PbSb2Se2Te2, two-dimensional (2D) nanosheet; HSE06 (remark: doubtful: the step to a band edge, which was taken from another method's bands, may not hold here); calculated band-gap energy 0.42 eV
PdNiGaAg intermetallic (space group No. 8); PW91; calculated band-gap energy 0.00 eV
chalcopyrite MgSiAs2 (space group I-42d); HSE06@PBE; calculated band-gap energy 1.75 eV; vs experiment: band gap = 1.83 eV
ferroelectric lithium tantalate; PBEsol0; calculated band-gap energy 6.06 eV; vs experiment: band gap = 4.7 eV
KSnI3 (space group Pm-3m), on the lattice of KGeI3; r2SCAN; calculated band-gap energy 0.00 eV
cubic diamond (carbon); GW (G₀W₀@PBEsol); calculated band-gap energy 5.52 eV; vs experiment: band gap = 5.5 eV (diamond, bulk)
ordered In0.5Al0.5N (space group No. 166), +1% isotropic strain within the (0001) plane; GW (G₀W₀@PBE); calculated band-gap energy 2.71 eV; vs experiment: In0.5Al0.5N (alloy, wurtzite, P63mc): optical gap = 2.56 eV (film, sputtered on sapphire, degenerate n-type 10^20-10^21 cm-3, Burstein-Moss shifted)
Cu2PbGeS4 (space group No. 82), -1.2% isotropic strain within the (001) plane; LDA; calculated band-gap energy 0.56 eV; vs experiment: unstrained Cu2PbGeS4 (phase not stated): band gap = 1.55 eV (trigonal)
ordered W0.5Mo0.5Te2 (space group No. 11), +1.5% [100]/[010] shear strain; PBE+D3(BJ); calculated band-gap energy 0.00 eV
barium zirconium titanium oxide (Ba2ZrTiO6) (space group No. 123); revPBE; calculated band-gap energy 2.25 eV; vs experiment: Ba2ZrTiO6 (alloy, Pm-3m): band gap = 3.3 eV (diffuse reflectance)
CdAl2O4 (space group R3m), on the lattice of CdGa2O4; PBE; calculated band-gap energy 1.80 eV
CuCo2Ni intermetallic (space group No. 166); PBE; calculated band-gap energy 0.00 eV